Simulation summary

Crystal; Symmetry; System; lab value; Method; Remark; Result
NiMg4Cu4O9; #44; (100) surface plane; -; r²SCAN; -; surface energy γ 1.92 J m⁻²
Ag3HgRu4O12; C2/m; compare: mixture; -; BEEF-vdW against the same mixture relaxed again; -; E(compound) − E(competing-phase mixture) in BEEF-vdW 12 meV per atom
Au2Cu10La5Ba2Rb; #166; -; -; r²SCAN; -; E_form -0.27 eV atom⁻¹
Au2Zr2HfN2; #166; -; -; r²SCAN; -; magnetization M 0.00 Bohr magnetons per atom
LaAsO4; I41/a; -; -; r²SCAN; -; "shear elastic modulus 52 GPa; Young modulus 138 GPa"
TiCrNaO4; #59; element: Na, temperature: 600, vacancies: 2; -; PET-OMat corrected by r2SCAN, by classical dynamics; -; "log₁₀ of the sodium self-diffusion coefficient (or its upper limit) from molecular dynamics with a DFT-corrected interatomic potential at 600 K with 2% of Na sites vacant -5.02 cm²/s; log₁₀ of the 600 K Na ionic conductivity σ (Na vacancy fraction 2%, may be an upper limit) -0.18 log₁₀ of S/cm; E_a for Na diffusion (2% Na-site vacancies, DFT-corrected MLIP-MD) 0.19 eV"
ordered Mg0.4Cd0.6Te0.2S0.8; #119; -; -; DD-r2SCANH with spin-orbit coupling; -; computed band-gap energy 2.29 eV
Li2Ba2Mg2Al2GeSiN8; C2; -; -; r²SCAN; -; volume 12.6 Å^3/atom
Ni12Ge3Te2; #119; -; -; r2SCAN+rVV10; -; "density 8.87 g/cm^3; energy relative to the most stable decomposition products 63 meV per atom; cohesive energy (E_coh) 4.66 eV atom⁻¹; total density of states (TDOS) at E_F 0.35 per eV per atom"
β-Mg2SiO4; -; -; bulk modulus = 170.3 GPa (wadsleyite, polycrystal, 300 K, adiabatic, anhydrous, ultrasonic interferometry); r²SCAN; -; B_0 172 GPa
Au17OsZr36C18; #187; -; -; r²SCAN; -; magnetization M 0.00 Bohr magnetons per atom
LiAsTeO6; #146; -; -; r2SCAN+rVV10; -; computed band-gap energy 3.71 eV
Ba2AlPaO6; Fm-3m; -; -; HSE06; -; computed minimum direct band gap 5.16 eV
FeCeO3; #62; -; -; r2SCAN+U; -; E_form -2.82 eV atom⁻¹
Cu3Ba3NaP3; #160; -; -; r2SCAN+rVV10; -; volume 25.4 Å^3/atom
Cs2Rb6K6Si4Te3F24; R-3m; -; -; HSE06; -; "computed minimum direct band gap 3.09 eV; computed E_g (with SOC) 2.86 eV"
ZnCu16Y7O32; #1; -; -; HSE06; the magnetic order is undecided; "maximum on-site magnetic moment 0.71 μ_B; magnetization 0.14 T; energetic preference for ferromagnetism over the lowest-lying alternative ordering -1 meV per magnetic atom"
Co2LaB2; #139; (001) surface plane; -; RPBE; -; DFT-RPBE adsorption energy E_ad of molecularly adsorbed N2 -0.41 eV
Al2Si2B2O10N2PH; #1; -; -; r²SCAN; -; Young modulus 70 GPa
Ni9Pt7; R-3m; (01-12) surface; -; r²SCAN; -; surface energy γ 1.79 J m⁻²
Ra4Bi2RhIrO10; C2; -; -; r²SCAN; -; computed band-gap energy 0.26 eV
Mo2GaB2; Pmmn; -; -; PBEsol; -; E_form -0.44 eV atom⁻¹
SnLi2TeO6; #34; -; band gap = 4.0 eV; G0W0@r2SCAN; -; computed G0W0 band gap 5.12 eV
MoCuO4-III; #2; -; volume = 11.13 Å³/atom (diffraction); r²SCAN; -; volume 11.1 Å^3/atom
TiLu2O5; #63; ion: H, by: interstitial, directions: 1; -; r2SCAN (on a learned potential's structures, which DFT didn't relax again where its forces were small, with any size correction from that potential's own relaxations); here with no correction for the supercell's size; migration energy E_m of H_i along the easiest route 0.6 eV
AlNiEr; #189; (11-20) surface plane, without spin polarization; -; r²SCAN; -; surface energy γ 1.57 J m⁻²
In2MnI4; #121; (101) surface plane; -; r2SCAN+U+rVV10; -; surface energy γ 0.14 J m⁻²
AlIr2Mg; #225; -; -; r²SCAN; -; E_form -0.76 eV atom⁻¹
RbHf2NbN4; P63mc; (0001) surface; -; r²SCAN; -; surface energy γ 0.18 J m⁻²
Ti16N17; #2; (01-3) surface plane; -; r2SCAN+rVV10; -; surface energy γ 1.80 J m⁻²
ZnAl2SiN4; Pc; -; -; derived from a search for surface states (r2SCAN); -; surface band gap as a percentage of the bulk gap at the semi-local level 68 %
SrTl2Te2; #166; start: r²SCAN; -; G0W0@r2SCAN; -; "minimum direct gap from r²SCAN-based G₀W₀ 2.34 eV; minimum direct gap minus fundamental gap from G0W0 on top of r2SCAN 0.43 eV"